| formula | space group | system | theory | remark | result | expt. |
|---|---|---|---|---|---|---|
| Cd4Hg2S4TeSe | P1 | (001) biaxial strain, ε = +3% | DFT (PBEsol) | doubtful: the gap is so narrow that the bands may be crossed or inverted | theoretical minimum direct band gap 0.062 eV | - |
| Ti-Mo-Al compound Ti4MoAl | P4/mmm | - | DFT (r2SCAN) | - | density of states N(E) averaged over approximately EF ± 0.2 eV 1.192 states/eV per atom; direction-averaged Drude plasma frequency 4.461 eV; ab-plane unscreened plasma frequency 5.297 eV; Drude ħω_p (c-axis component) 1.889 eV; directionally averaged resistivity–mean free path product 8.203 10⁻¹⁶ Ω m²; resistivity–mean free path product in the basal plane 5.886 10⁻¹⁶ Ω m² | - |
| Pb3HgSeTe3 | Amm2 | - | DFT (r2SCAN) | - | atomic volume 33.7 A^3/atom | - |
| Pd3Pt5 | Amm2 | - | PET-OMAD-S (machine-learned potential) | - | formation enthalpy 0.01 eV/atom | - |
| Ti-Zn compound TiZn5 | Cmmm | - | hybrid DFT (HSE06) | - | atomic volume 15.0 A^3/atom | - |
| TiMo2S5Se | P3m1 | - | r2SCAN+D3(BJ) | - | atomic volume 18.6 A^3/atom | - |
| Mg2Hg2Se3Te | P3m1 | - | r2SCAN+rVV10 | - | atomic volume 29.2 A^3/atom | - |
| Ba-Au-In compound BaAu2In | R-3m | - | hybrid DFT (HSE06) | - | atomic volume 28.2 A^3/atom | - |
| Y6InAgZn4 | I4/mmm | - | DFT (PBEsol) | - | density of states N(E) averaged over approximately EF ± 0.4 eV 0.866 states/eV per atom; G_VRH 32.55 GPa; Hill-averaged Young's modulus 84.11 GPa; largest normal-mode wavenumber at the simulation cell's Brillouin-zone center 175.3 1/cm; E_mix (ref. Y3AgZn2 and Y3InZn2, both P4/mmm) 8.760 meV atom⁻¹; Poisson's ratio (Voigt–Reuss–Hill average) 0.292 | - |
| rocksalt ScP | - | - | DFT (PBEsol) | without LO-TO splitting | maximum zone-center phonon frequency (no LO-TO splitting) 321 1/cm | - |
| BiSb3S4Br4 | P1 | - | r2SCAN+D3(BJ) | - | avg. distance from Bi to its 5 NNs 2.810 Å | - |
| HgHfN2 (mercury hafnium nitride) | R-3m | - | DFT (r2SCAN) | - | atomic volume 15.0 A^3/atom | - |
| L12 VPt3 | - | [111] axis strained uniaxially by +2% | hybrid DFT (HSE06) | - | atomic volume 15.0 A^3/atom | unstrained VPt3 (Pm-3m): volume 14.49 Å³/atom (diffraction) |
| tetragonal SrTiO3 | I4/mcm | - | r2SCAN+D3(BJ) | - | theoretical E_gap 2.31 eV | band gap 3.25 eV (perovskite, single crystal, 8 K, time-gated photoluminescence) |
| TiGaO3 (titanium gallium oxide) | R-3 | - | DFT (PBEsol) | - | formation enthalpy -2.40 eV/atom | - |
| B2PN | R3m | - | DFT (LDA) | doubtful: the gap is so narrow that the bands may be crossed or inverted | theoretical E_gap 0.08 eV | - |